Simulation summary

compound & space group & method & V/N [Å3/atom] & experimental value \\
\hline
ScAlCO & No. 186 & r2SCAN & 11.6 & ScAlCO (R-3m): volume 11.55 Å³/atom (293 K, diffraction) \\